Crystal  Space group  Functional  Volume per atom [Å³/atom]  lab value
Cd$_3$ZnS$_3$Te  Cm, No. 8  r2SCAN  26.1  -
Ge$_5$SSe$_3$Te  R3m, No. 160  HSE06  23.6  -
UBi2O6  P-3m1  CHGNet 0.3.0 (machine-learned potential)  14.2  -
Ag$_3$Sn  Imm2, No. 44  MACE-MPA-0 (machine-learned potential)  19.7  Ag3Sn (Pmmn): volume 18.49 Å³/atom (diffraction)
VRhSb  F$\bar{4}$3m, No. 216  SevenNet-0 (machine-learned potential)  18.7  -
Sc$_3$Rh$_2$Al  P4/mmm, No. 123  MACE-MPA-0 (machine-learned potential)  17.7  -
ZrPdIn$_2$  Cmcm, No. 63  PBEsol  19.8  -
KAgC$_2$  P4/mmm, No. 123  AM05  24.4  -
Al5GaTe6  Cm  r²SCAN+rVV10  31.2  -
tetragonal Cd₂Zn₂SSeTe₂  P-4  HSE06  27.9  -
Cs6AgAuO2  P-6m2  r2SCAN  39.2  -
Mo3Ga4  Immm  PBEsol  14.8  -